Computed values

## HfTi3O8 (space group C222), neutral O vacancy (site 1 of 3), 36-atom cell
r²SCAN results
mean outward shift of the defect site's first shell of neighbours: 0.007 Å
largest shift of a host atom: 0.125 Å

## monoclinic ordered Sn<sub>1.5</sub>Si<sub>1.5</sub>N<sub>4</sub> (space group #6), silicon-site aluminum (AlSi) (site 2 of 3), 1 of 6 replaced
WC results
remark: doubtful: the moment doesn't fit the electron count, so bands are partly filled on this k-mesh
net spin moment of the cell: 0.774 μB
largest spin moment on one atom: 0.143 μB

## monoclinic ordered Zr<sub>0.5</sub>Ti<sub>0.5</sub>O<sub>2</sub> (space group #4)
GGA-PBE results
formation energy: -3.18 eV per atom
lab value: ZrTiO4 (Pbcn): formation enthalpy -2024.1 kJ/mol (298 K)

## tetragonal RhNiAs (space group #129), neutral arsenic on the rhodium site (AsRh), supercell size: 24 atoms
GGA-PBEsol results
density of states within about 0.4 eV of the Fermi level: 0.401 states/eV per atom

## rhombohedral ordered Na<sub>0.5</sub>Li<sub>0.5</sub>NbO<sub>3</sub> (space group #146), oxygen-site nitrogen (NO) (3-fold site), 1 of 24 replaced
GGA-PBEsol results
lattice constant a: 5.350 Å
lattice constant c: 13.84 Å
mean distance from the doped site to its 3 nearest neighbours: 2.125 Å
change in volume per atom: 0.783 %

## rhombohedral dicalcium nitride(11-20) (space group #166), 3.6 Å thick
GGA-PBEsol results
remark: doubtful
density of states within about 0.2 eV of the Fermi level: 0.350 states/eV per atom

## rhombohedral CoNiSi<sub>4</sub> (space group #166), nickel-site copper (CuNi), 1 of 4 replaced
GGA-PBEsol results
lattice constant a: 3.783 Å
lattice constant c: 18.57 Å
mean distance from the doped site to its 8 nearest neighbours: 2.381 Å
change in volume per atom: 1.071 %

## monoclinic ordered GeS<sub>0.5</sub>Te<sub>0.5</sub> (space group #8)
HSE06@PBE results
computed smallest direct gap: 1.080 eV

## monoclinic gallium oxide
SevenNet-l3i5+D3(BJ) (machine-learned potential) results
volume: 10.8 Å³ per atom
lab value: volume 10.44 Å³/atom (273 K, diffraction)

## W3MoSe8 (space group Pmm2), neutral W vacancy (site 1 of 3), 24-atom cell
vdW-DF-C09 results
remark: doubtful: the moment doesn't fit the electron count, so bands are partly filled on this k-mesh
net spin moment of the cell: 0.696 μB
largest spin moment on one atom: 0.082 μB

## hexagonal ordered InGa<sub>0.5</sub>Al<sub>0.5</sub>O<sub>3</sub> (space group #187), neutral indium monovacancy (VIn), supercell size: 30 atoms
GGA-PBE results
net spin moment of the cell: 2.998 μB
largest spin moment on one atom: 0.299 μB

## cubic Lu<sub>3</sub>ScS<sub>4</sub> (space group #221)
MACE-MPA-0 (machine-learned potential) results
transverse speed of sound in a polycrystal: 2.563 km/s
elastic Debye temperature: 317.8 K

## tetragonal ordered In<sub>0.5</sub>Ga<sub>0.5</sub>N(110) (space group #122), 5.1 Å thick
PBE0@PBE results
computed smallest direct gap: 2.248 eV
lab value: In0.5Ga0.5N (alloy, wurtzite, P63mc): band gap 1.75 eV (film, 295 K, optical absorption)

## cubic SnOS(001) (space group #198), 11.5 Å thick
GGA-PBE results
computed smallest direct gap: 1.091 eV

## hexagonal HfWN<sub>2</sub> (space group #187), nitrogen-site carbon (CN), 1 of 18 replaced
r²SCAN results
remark: doubtful: it includes the strain energy of another functional's geometry
substitution energy: 0.60 eV

## HfSn3S6Se2, sheet
r²SCAN results
energy of mixing from Sn2S3Se and Hf2S3Se as such sheets: 42.83 meV/atom

## Pb6SiO8 (space group P63mc), neutral Si-on-Pb antisite (site 1 of 2), 30-atom cell
HSE06@PBE results
computed widest gap near the Fermi level: 2.237 eV
computed gap between filled and empty levels: 2.237 eV

## orthorhombic Co<sub>2</sub>NiSi<sub>6</sub>(100) (space group #71), 7.6 Å thick
r²SCAN results
remark: doubtful: it includes the strain energy of another functional's geometry
surface energy: 1.86 J/m²

## monoclinic MgZn<sub>2</sub>Cd<sub>3</sub>O<sub>6</sub> (space group #5)
SevenNet-0+D3(BJ) (machine-learned potential) results
shear modulus (Hill average): 25.66 GPa
Young's modulus (Hill average): 71.65 GPa
highest zone-centre vibration of the computed cell: 499.7 cm⁻¹
energy of mixing from MgZn5O6 and MgCd5O6 in the C2 structure: 15.83 meV/atom

## Zn3SSeTe (space group P3m1), neutral Te-on-S antisite, 24-atom cell, from the pure elements
GGA-PBEsol results
formation energy: 0.81 eV

## tetragonal CoNiSi<sub>2</sub> (space group #123)
GGA-PBEsol results
density of states within about 0.2 eV of the Fermi level: 0.527 states/eV per atom
mean Fermi velocity: 4.134 10⁵ m/s

## trigonal CdMn<sub>3</sub>Se<sub>4</sub> (space group #156), selenium-site bismuth (BiSe) (site 4 of 4), doped with 6.25% bismuth and biaxially strained by +2.4% in the (0001) plane
PBEsol0 results
computed gap between filled and empty levels: 0.000 eV
net spin moment of the cell: 59 μB
largest spin moment on one atom: 4.545 μB

## orthorhombic TiPtSi (space group #62), neutral titanium monovacancy (VTi), supercell size: 24 atoms
HSE06+D3(BJ)-ATM results
computed gap between filled and empty levels: 0.000 eV

## cubic PdRu<sub>3</sub>(111) (space group #221), 17.5 Å thick
MACE-MPA-0 (machine-learned potential) results
surface energy: 1.92 J/m²

## monoclinic Ga<sub>4</sub>Al<sub>2</sub>P<sub>5</sub>N (space group #5)
PET-OMAD-S+D3(BJ) (machine-learned potential) results
bulk modulus: 96 GPa

## 3C-silicon carbide(110), 13.9-Å-thick slab passivated with hydrogen
DFT-LDA results
ionization energy: 5.03 eV

## tetragonal Mo<sub>3</sub>B<sub>2</sub> (space group #127)
r2SCAN+D3(BJ) results
density of states within about 0.4 eV of the Fermi level: 0.479 states/eV per atom

## BaMn2Sb2 (space group I4/mmm), neutral H interstitial, 25-atom cell
r²SCAN results
computed widest gap near the Fermi level: 0.285 eV
computed gap between filled and empty levels: 0.285 eV
lab value: undoped BaMn2Sb2 (tetragonal ThCr2Si2-type, I4/mmm): band gap 0.41 eV (four-probe electrical resistivity)

## rhombohedral ScInAl<sub>2</sub>O<sub>6</sub> (space group #146)
GGA-PBEsol results
hole mass (harmonic mean over directions): 2.035 m_e

## orthorhombic CaAg(100) (space group #63), 6.1 Å thick
PET-OMat-S (machine-learned potential) results
surface energy: 0.59 J/m²

## ilmenite-type magnesium metagermanate(10-11) (space group #148), 8.2 Å thick
PBE0@PBE results
ionization energy: 7.63 eV

## monoclinic ScB<sub>2</sub>N<sub>3</sub>(100) (space group #12), 10.6 Å thick
GGA-PBE results
mean distance to the nearest neighbour: 1.584 Å
distance between the film's outermost nuclei: 8.975 Å
shortest distance between two atoms: 1.434 Å